Computed values

- C2HgN2S2 (space group C2/m, no. 12), at 1.5 gigapascals: PET-OMAD-S+D3(BJ) (machine-learned potential) (remark: without LO-TO splitting) top zone-centre optical mode 2090 cm⁻¹; vs expt.: C2HgN2S2 (C2/m) at ambient pressure: highest zone-centre phonon = 2112 cm⁻¹ (Raman spectroscopy)
- Bi4Se4ICl3 (space group Cm, no. 8): rVV10 bulk modulus K 25 GPa
- cobalt germanide Co3Ge (space group Pm-3m, no. 221): r2SCAN+SOC magnetic moment per atom 1.20 μ_B/atom
- Zr-Sc-Zn compound Zr3Sc2Zn (space group P4/mmm, no. 123): DFT (PBEsol) volume per atom 21.0 Å³/atom
- Sr-Mg-Zr-Pt compound SrMgZrPt2 (space group I-4m2, no. 119): HSE12s calculated band gap E_g 0.00 eV
- C2ClNO (space group P-1, no. 2), at 1.5 gigapascals: PET-OMAD-S+D3(BJ) (machine-learned potential) (remark: without LO-TO splitting) top zone-centre optical mode 2263 cm⁻¹
- 8H-SiC: GFN1-xTB (tight binding) calculated minimum vertical band gap 2.843 eV; vs expt.: SiC (3C, F-43m): smallest direct gap = 6.0 eV (298 K)
- calcium zinc silicide CaZnSi (space group Cmcm, no. 63): SG4 DOS within ~0.4 eV of E_F 0.260 states/eV per atom
- Ga3In2As3Sb2 (space group R3m, no. 160): DFT (PBEsol) E_form -0.15 eV/atom
- Y-Cu-Ag-Sn compound Y2CuAgSn (space group Amm2, no. 38), at 2 gigapascals: HSE06 hybrid DFT DOS within ~0.2 eV of E_F 0.543 states/eV per atom
- AgScBaTeSe2 (space group Cmc2_1, no. 36): DFT (PBEsol) speed of sound (longitudinal, polycrystalline) 3.668 km/s, isotropic aggregate V_S 2.058 km/s, Debye temperature Θ_D from the average sound velocity 230.3 K
- Mn-Fe compound Mn5Fe (space group P-62m, no. 189), applied [11-20]–[1-100] shear of +3.38%: r2SCAN meta-GGA mean nearest-neighbour (NN) spacing 2.413 Å, minimum distance from Fe to its nearest neighbors 2.412 Å, distance from iron to the furthest atom in its first coordination sphere 2.492 Å
- cadmium mercury telluride CdHgTe2 (space group P-4m2, no. 115), m/n superlattice, m = 1, n = 1: HSE06 hybrid DFT calculated band gap E_g 0.66 eV
- S (space group C222_1, no. 20), -0.75% (001) biaxial strain: HSE06+D3 volume per atom 27.6 Å³/atom; vs expt.: unstrained S (Fddd): volume = 25.52 Å³/atom (diffraction)
- InGeS3 (space group P-31m, no. 162): rVV10 lowest optical phonon frequency at Γ (imaginary shown as negative) 46.65 cm⁻¹
- Ti-Pd-Cu-In compound TiPdCuIn (space group F-43m, no. 216): HISS+SOC DOS within ~0.2 eV of E_F 0.337 states/eV per atom, ⟨v_F⟩ 4.677 10⁵ m/s
- scheelite-type MoCaO4, +1% (110) biaxial strain: vdW-DF-C09 calculated band gap E_g 3.14 eV; vs expt.: unstrained MoCaO4 (I41/a): band gap = 4.76 eV (single crystal, optical absorption edge)
- GaInAs2O8 (space group C2, no. 5): r2SCAN meta-GGA static ε_r 5.7
- IrO2 (space group P42/mnm), -1% uniaxial strain along [100]: OFR2 DOS within ~0.2 eV of E_F 0.498 states/eV per atom, strain energy 0.308 meV atom⁻¹, longitudinal stress in uniaxial tension (+) or compression (−) -0.838 GPa
- Ta-Mo compound TaMo5 (space group Cmmm, no. 65): EAM (force field) (remark: without LO-TO splitting) top zone-centre optical mode 273 cm⁻¹
- Hf3Fe2Ni (space group P4/mmm), +2% uniaxial strain along [100]: r2SCAN meta-GGA DOS within ~0.2 eV of E_F 0.791 states/eV per atom, strain energy 4.606 meV atom⁻¹, longitudinal stress in uniaxial tension (+) or compression (−) 4.588 GPa
- Cu2InAlSe4 (space group I-4), +0.75% biaxial strain in the (001) plane: DD-PBE0 calculated minimum vertical band gap 1.149 eV
- Hf2N2Se (space group P6_3/mmc, no. 194): r2SCAN meta-GGA volume per atom 14.9 Å³/atom
- Cs2RbIrO6 (space group Fm-3m): HSE06 hybrid DFT volume per atom 19.7 Å³/atom